Hg₂MgZn₃Se₆ in No. 9 / PBE (remark: doubtful: it includes the strain energy of another functional's geometry) / formation energy: -0.60 eV per atom
ordered Cd₀.₅Zn₀.₅SiO₃ in No. 146 / PBE / formation energy: -1.99 eV per atom
ordered ZnS₀.₈Se₀.₂ in No. 119 / mBJ / hole mass (harmonic mean over directions): 0.594 m_e
diplatinum silicide (Pt₂Si) in No. 194 / PBEsol / volume: 14.6 Å³ per atom [observed: Pt2Si (I4/mmm): volume 15.49 Å³/atom (diffraction)]
Ti₂CO in No. 166, using the Hf₂CO cell parameters / LDA / density of states within about 0.2 eV of the Fermi level: 0.522 states/eV per atom / mean Fermi velocity: 3.117 10⁵ m/s
Zr₃PtS₈ in No. 166 / HSE06 / theoretical smallest direct gap: 1.458 eV
ScGa₂AlO₆ in No. 146 / PBE / elastic constant C33: 296.1 GPa / elastic constant C44: 77.58 GPa / Poisson's ratio (Hill average): 0.301 / longitudinal speed of sound in a polycrystal: 7.826 km/s / transverse speed of sound in a polycrystal: 4.176 km/s / elastic Debye temperature: 640.7 K
CdHgZn2S4 in P3m1 / r2SCAN / volume: 22.5 Å³ per atom
hcp palladium, at a pressure of 6 GPa / PBEsol / lattice constant a: 2.698 Å / lattice constant c: 4.525 Å / density: 12.38 g/cm³ / mean distance to the nearest neighbour: 2.698 Å / mean distance from the Pd site to its 12 nearest neighbours: 2.723 Å [observed: Pd (cubic, Fm-3m) at ambient pressure: density 12 g/cm³ (293 K)]
β-Ge3N4 in P63/m, +3% biaxial strain in the (0001) plane / PBE (remark: doubtful) / mean electronic relative permittivity: 5.612 / long-wavelength refractive index (mean over directions): 2.369 [observed: unstrained Ge3N4 (Fd-3m): refractive index 2.4 (Brillouin scattering combined with laser ultrasonics)]
ordered Al₀.₂₅In₀.₇₅P in No. 215 / PBEsol / mean electron effective mass: 0.11 electron masses
NbMo₃N₄ in No. 187 / PET-MAD-S 1.6 (machine-learned potential) (remark: without LO-TO splitting) / highest zone-center phonon frequency: 621 cm⁻¹
Sr₂BiNbO₆ in No. 123 / PBE (remark: doubtful) / mean electron effective mass: 1.66 electron masses
GaGe₂SbSe₅ in No. 156 / HSE06 / theoretical band gap: 0.26 eV
Sn₂GeC in No. 25 / PBEsol (remark: doubtful) / density of states within about 0.2 eV of the Fermi level: 0.350 states/eV per atom / mean Fermi velocity: 6.689 10⁵ m/s
Mn₃InC in No. 221 / PBE / net magnetic moment: 1.70 μB per atom
ZrN in P63/mmc, +1.6% biaxial strain in the (0001) plane / PET-OMAD-S (machine-learned potential) (remark: without LO-TO splitting) / highest zone-center phonon frequency: 631 cm⁻¹
W2Mo2Ge3Si5 in Amm2 / SCAN / density of states within about 0.4 eV of the Fermi level: 0.119 states/eV per atom
MoPt2-type VNi₂, biaxially strained by -0.5% in the (100) plane / PET-OMAD-S (machine-learned potential) / volume: 10.9 Å³ per atom [observed: unstrained VNi2 (Immm): volume 11.57 Å³/atom (diffraction)]
ordered Si₀.₅Ge₀.₅ in No. 156, biaxially strained by -0.75% in the (0001) plane / PET-OMAD-S (machine-learned potential) / lowest optical phonon at the zone centre (negative if imaginary): 65.07 cm⁻¹
Li2PdO2 in C2/m / r2SCAN (remark: doubtful: it includes the strain energy of another functional's geometry) / energy relative to the Immm order: 258.0 meV/atom
ordered Mg₀.₅Cd₀.₅WO₄ in No. 3, +3.6% [001] uniaxial strain / PBE / energy relative to the unstrained cell: 8.157 meV/atom / uniaxial stress, positive in tension: 6.158 GPa
GeSiO4 in C2/m / PBEsol / volume: 8.6 Å³ per atom
L11 NiCu, -1.6% [1-100] uniaxial strain / PBEsol / mean Fermi velocity: 3.530 10⁵ m/s / energy relative to the unstrained cell: 2.224 meV/atom / uniaxial stress, positive in tension: -3.887 GPa
Sb₂MnFeO₆ in No. 146 / PBEsol / lattice constant a: 5.524 Å / lattice constant c: 13.64 Å / density: 6.221 g/cm³ / mean distance to the nearest neighbour: 1.957 Å / shortest distance from Mn to its first shell of neighbours: 1.908 Å / longest distance from Mn to its first shell of neighbours: 2.011 Å
ordered CuIn₀.₅Ga₀.₅S₂ in No. 82 / PBE0 / theoretical smallest direct gap: 2.357 eV
rutile SnO2 in P42/mnm / GW (G0W0 from PBE) / theoretical smallest direct gap: 2.472 eV [observed: band gap 3.5 eV (n-type electrode)]
TaVCN in No. 156 / r2SCAN / formation energy: -0.70 eV per atom
Hf₂Ti₂CN₃ in No. 25, +5.4% shear, axes [010] and [001] / WC / density of states within about 0.2 eV of the Fermi level: 0.357 states/eV per atom
ordered Ga₀.₇₅Al₀.₂₅N in No. 215 / PBEsol / static dielectric constant: 9.9
PbWS₄ in No. 88 / PET-OMAD-S (machine-learned potential) (remark: without LO-TO splitting) / highest zone-center phonon frequency: 462 cm⁻¹
Zn₃SeTe₂ in No. 119 / Stillinger-Weber (force field) / lowest optical phonon at the zone centre (negative if imaginary): 74.02 cm⁻¹